GGA-PBEsol run on Ca-Cu-Cd compound Ca5Cu2Cd (I4/mcm, tetragonal), neutral copper vacancy, 32-atom cell finished: density of states within about 0.4 eV of the Fermi level = 0.757 states/eV per atom
HSE run on Mg-Pt-Pd compound MgPt6Pd (Fm-3m, cubic) finished: density of states within about 0.4 eV of the Fermi level = 0.734 states/eV per atom
GGA-PBEsol run on Sc2Al3Si2 (scandium aluminum silicide) (C2/m, monoclinic) finished: density of states within about 0.4 eV of the Fermi level = 0.309 states/eV per atom, shear modulus (Hill average) = 76.01 GPa, Young's modulus (Hill average) = 182.3 GPa, highest zone-centre vibration of the computed cell = 449.2 cm⁻¹, Poisson's ratio (Hill average) = 0.199, longitudinal speed of sound in a polycrystal = 7.916 km/s
v2-sregTM run on MgIrP (magnesium iridium phosphide) (P21/c, monoclinic) finished: density of states within about 0.4 eV of the Fermi level = 0.215 states/eV per atom
r2SCAN+rVV10 run on Ta2NbMoTe8 (Imm2), P substituting for Te (site 4 of 4), 3.12% P (remark: doubtful: the cells may differ in a second way, such as a distortion that only some of them made, so their differences needn't come from the stated change) finished: density of states within about 0.4 eV of the Fermi level = 0.558 states/eV per atom
OFR2 run on MgIrAgIn (F-43m), neutral Ir vacancy, 32-atom cell finished: density of states within about 0.4 eV of the Fermi level = 0.359 states/eV per atom
GGA-PBEsol run on Ni2Co2GeSi3 (Pm, monoclinic) finished: density of states within about 0.4 eV of the Fermi level = 0.358 states/eV per atom
r2SCAN+rVV10 run on Ti-Ta-Mo compound Ti2TaMo2 (R-3m, rhombohedral), neutral tantalum-on-titanium antisite, 35-atom cell finished: density of states within about 0.4 eV of the Fermi level = 1.024 states/eV per atom
r²SCAN run on Fe-Ga compound Fe3Ga (Pm-3n, cubic), neutral gallium vacancy, 32-atom cell finished: density of states within about 0.4 eV of the Fermi level = 0.646 states/eV per atom, spin polarisation near the Fermi level = -44.64 %, net spin moment of the cell = 62.12 μB, largest spin moment on one atom = 2.810 μB
r2SCAN+rVV10 run on γ′-Ni3Al (Pm-3m) finished: density of states within about 0.4 eV of the Fermi level = 0.607 states/eV per atom, spin polarisation near the Fermi level = -50.65 %, largest spin moment on one atom = 0.346 μB [measured: ordered moment 0.075 μB (cubic Cu3Au type (L1_2), for Ni, magnetisation)]
r²SCAN run on A15 Nb3Ge, scandium on the niobium site, 8.33% Sc finished: density of states within about 0.4 eV of the Fermi level = 0.999 states/eV per atom
r²SCAN run on Ir-Co-Ag-Cu compound IrCo3Ag3Cu (P-4m2, tetragonal) finished: density of states within about 0.4 eV of the Fermi level = 0.682 states/eV per atom, spin polarisation near the Fermi level = -61.74 %, largest spin moment on one atom = 2.094 μB
HSE run on Pd5Au2Ag (Pbam), neutral Au vacancy, 32-atom cell finished: density of states within about 0.4 eV of the Fermi level = 0.596 states/eV per atom
BLYP run on Ta-Ru compound Ta3Ru (Pm-3n, cubic), neutral interstitial nitrogen, 32-atom cell finished: density of states within about 0.4 eV of the Fermi level = 0.643 states/eV per atom
AM05 run on B2 MnPd (Pm-3m) (remark: not the ground state) finished: density of states within about 0.4 eV of the Fermi level = 0.592 states/eV per atom, spin polarisation near the Fermi level = -44.65 %, largest spin moment on one atom = 3.876 μB [measured: MnPd (CuAuI type, P4/mmm): ordered moment 4.4 μB (for Mn, 298 K, neutron diffraction)]
DFT-LDA run on Ge3Si (R-3), Mn substituting for Si, 1 in 16 finished: density of states within about 0.4 eV of the Fermi level = 0.180 states/eV per atom, spin polarisation near the Fermi level = -0.65 %, net spin moment of the cell = 3.701 μB, largest spin moment on one atom = 3.755 μB
HISS run on Zr-Pd-Sn compound Zr6PdSn2 (P31m, trigonal), bismuth on the tin site, 1 in 6 finished: density of states within about 0.4 eV of the Fermi level = 0.611 states/eV per atom
HSEsol run on Cr-Zn compound CrZn6 (I4/mmm, tetragonal), indium on the zinc site (site 1 of 2), 1 in 24 finished: density of states within about 0.4 eV of the Fermi level = 0.258 states/eV per atom, net spin moment of the cell = 0.093 μB, largest spin moment on one atom = 3.328 μB
DFT-LDA run on HfZrB4 (hafnium zirconium boride) (P6/mmm, hexagonal), titanium on the zirconium site, 1 in 4 finished: density of states within about 0.4 eV of the Fermi level = 0.101 states/eV per atom
r²SCAN run on Ce-Pt-In compound CePt4In (F-43m, cubic) finished: density of states within about 0.4 eV of the Fermi level = 1.274 states/eV per atom
DFT-LDA run on Mo3TiSe2Te6 (P3m1, trigonal), antimony on the molybdenum site (site 2 of 3), 11.1% Sb finished: density of states within about 0.4 eV of the Fermi level = 0.455 states/eV per atom
HSE run on Fe2Ni7 (P-31m), neutral Ni-on-Fe antisite, 27-atom cell finished: density of states within about 0.4 eV of the Fermi level = 0.315 states/eV per atom, spin polarisation near the Fermi level = -51.63 %, net spin moment of the cell = 34.53 μB, largest spin moment on one atom = 3.362 μB
rVV10 run on TaW3S2Se6 (Pmm2), Cl substituting for Se (site 1 of 3), 1 in 12 finished: density of states within about 0.4 eV of the Fermi level = 0.295 states/eV per atom
vdW-DF2 run on Sc-Ni-Li-Al compound ScNiLiAl (Imm2, orthorhombic) finished: density of states within about 0.4 eV of the Fermi level = 0.797 states/eV per atom